First-principles data

We ran MGGAC on tetragonal CrCoPt2 in P4/mmm, #123 (+4.5% biaxial strain in the (001) plane) and found that its net magnetic moment μ is 1.40 μB per atom.

Experiment gives unstrained NbTe2 (C2/m) a volume of 26.20 Å³/atom (diffraction). When hexagonal niobium ditelluride (NbTe2) in P-6m2, #187 (-3% uniaxial strain along [1-100]) is calculated with r²SCAN+D3(BJ), the V/N is 26.3 A^3/atom.

When rhombohedral titanium nitride bromide (TiNBr) in R-3m, #166 (+0.75% biaxial strain in the (0001) plane) is calculated with HSE06+D3(BJ), the calculated direct band gap is 2.325 eV.

We ran DFT (LDA) on D019 MoIr3 (+1.5% uniaxial strain along [1-100]) and found that its density of electronic states g(E) within roughly 0.2 eV on either side of the Fermi level is 0.614 states/eV per atom.

As measured, unstrained NaUO4 (R-3m) has a volume of 13.28 Å³/atom (diffraction). When NaUO4 in R-3m (+3.6% biaxial strain in the (0001) plane) is calculated with DFT-HSE06, the V/N is 13.9 A^3/atom.

We ran LAK on Mn2SeTe in Pmmn (remark: not the ground state) and found that its density of electronic states g(E) within roughly 0.2 eV on either side of the Fermi level is 0.080 states/eV per atom, its spin polarisation of the electronic states near the Fermi level is 36.37 % and its maximum site-projected spin moment is 4.517 μB.

When trigonal ordered Ta0.5Nb0.5WCo4 in P3m1, #156 is calculated with DFT-PBEsol, the K_0 is 293 GPa.

We ran r²SCAN+SOC on Y3ScGa2Se6 in Cm (-0.8% biaxial strain in the (100) plane) and found that its density of electronic states g(E) within roughly 0.4 eV on either side of the Fermi level is 0.467 states/eV per atom.

We ran HSE06@PBE on rhombohedral lithium nitrate (LiNO3) in R-3c, #167 (+1% uniaxial strain along [1-100]) and found that its calculated direct band gap is 5.578 eV.

We ran SevenNet-l3i5 (machine-learned potential) on orthorhombic Zr2ZnO in Cmcm, #63 (remark: without LO-TO splitting) and found that its ω_max(Γ) is 516 cm⁻¹.

When rhombohedral sulphur (at 1.5 GPa) is calculated with DFT (LDA), the directional harmonic mean hole mass ⟨1/m_h*⟩⁻¹ is 1.153 m0.

When rhombohedral HfPtNi2Al4 in R3m, #160 is calculated with DFT-PBEsol, the formation energy per atom is -0.62 eV per atom.

We ran r²SCAN+rVV10 on trigonal ordered HfS1.2Te0.8 in P3m1, #156 (remark: doubtful: it includes the strain energy of another functional's geometry) and found that its formation energy per atom is -1.50 eV per atom.

We ran SevenNet-l3i5 (machine-learned potential) on BaSr3Ce2O6 in C2 and found that its formation energy per atom is -2.63 eV per atom.

When trigonal Zr2Ni3Si4 in P-3m1, #164 is calculated with SCAN (remark: doubtful: it includes the strain energy of another functional's geometry), the formation energy per atom is -0.45 eV per atom.

We ran PET-MAD-S 1.6 (machine-learned potential) on rhombohedral Ni2Se3 in R-3, #148 (-1.5% biaxial strain in the (0001) plane, other dimensions held) and found that its E_strain is 5.051 meV per atom and its avg. in-plane stress (+ = tension) is -3.167 GPa.

When rhombohedral PdCu in R-3m, #166 (at 3 GPa) is calculated with DFT-r2SCAN, the unit cell dimension a is 2.693 Å, the c-axis length is 12.60 Å, the calculated density is 10.70 g/cc, the average nearest-neighbour interatomic distance is 2.613 Å, the distance from palladium to the closest atom in its first coordination shell is 2.613 Å and the longest Pd bond length in the first coordination shell is 2.693 Å.

When monoclinic Ca2WSeO8 in P2/c, #13 (+0.75% uniaxial strain along [100]) is calculated with PET-OMAD-S+D3(BJ) (machine-learned potential), the E_strain is 0.190 meV per atom and the uniaxial tensile stress (negative in compression) is 0.666 GPa.

When tetragonal FeCu12In3 in P4/mmm, #123 (on the lattice of FePt12In3) is calculated with DFT-HSE06, the net magnetic moment μ is 0.20 μB per atom.

When cubic TiMo15 in Pm-3m, #221 is calculated with PET-OMAD-S (machine-learned potential), the K_0 is 248 GPa.

When MgWCo4Ga2 in P4/mmm is calculated with MS0 (remark: doubtful: it includes the strain energy of another functional's geometry), the formation energy per atom is -0.26 eV per atom.

In the lab, UO2F2 (R-3m) shows a formation enthalpy of -1653.5 kJ/mol (single crystal, 298.15 K, solution calorimetry). When rhombohedral uranyl difluoride (UO2F2) in R-3m, #166 is calculated with DFT-r2SCAN (remark: doubtful: it includes the strain energy of another functional's geometry), the formation energy per atom is -3.49 eV per atom.

When tetragonal LaYAl2 in P4/mmm, #123 is calculated with PET-OMat-S (machine-learned potential), the lowest zone-center optical phonon frequency (negative if imaginary) is 92.65 cm⁻¹.

We ran DFT (LDA) on monoclinic Sc4ZrS in C2/c, #15 (at 1 GPa) and found that its density of electronic states g(E) within roughly 0.4 eV on either side of the Fermi level is 1.086 states/eV per atom.

In experiments on Ni (Fm-3m), the volume is 10.94 Å³/atom (293 K, diffraction). We ran rMS-RPBEl on hcp Ni in P63/mmc and found that its V/N is 10.6 A^3/atom.

As measured, unstrained CuInS2 (chalcopyrite, I-42d) has a refractive index of 2.6. When CuAu-ordered CuInS2 in P-4m2 (+0.5% uniaxial strain along [110]) is calculated with rMS-RPBEl, the strong-absorption onset (α = 10 μm⁻¹) is 1.692 eV, the reflectance at 589 nm is 24.76 %, the index of refraction at 589 nm is 2.740, the imaginary part of the refractive index at 589 nm is 0.761, the index of refraction at 193 nm is 1.883 and the imaginary part of the refractive index at 193 nm is 1.671.

Experiment gives AgAlS2 (I-42d) at ambient pressure a volume of 20.80 Å³/atom (diffraction). We ran DFT-HSE06 on chalcopyrite silver aluminium sulfide (at 1 GPa) and found that its V/N is 21.0 A^3/atom.

We ran TM on cubic TaMn4Au in F-43m, #216 and found that its density of electronic states g(E) within roughly 0.2 eV on either side of the Fermi level is 1.287 states/eV per atom, its spin polarisation of the electronic states near the Fermi level is 54.88 % and its maximum site-projected spin moment is 0.593 μB.

We ran DFT-HSE06 on InAl5As5Sb in Cm (+0.8% uniaxial strain along [010]) and found that its unit cell dimension a is 13.66 Å, its b is 4.150 Å, its c-axis length is 11.62 Å, its calculated density is 4.158 g/cc, its average nearest-neighbour interatomic distance is 2.485 Å and its distance from aluminum to the closest atom in its first coordination shell is 2.425 Å.

As measured, C6H8N2 (P21/c) at ambient pressure has a volume of 9.55 Å³/atom (294 K, diffraction). When C6H8N2 in P21/c (at 3 GPa) is calculated with rVV10, the V/N is 7.5 A^3/atom.

We ran DFT-PBEsol on hexagonal TaW4MoN6 in P-6m2, #187 (+1.5% biaxial strain in the (11-20) plane) and found that its V/N is 10.4 A^3/atom.

We ran r²SCAN+SOC on tetragonal Zr3ScPt4Pd8 in I4/mmm, #139 (remark: doubtful: it includes the strain energy of another functional's geometry) and found that its formation energy per atom is -0.97 eV per atom.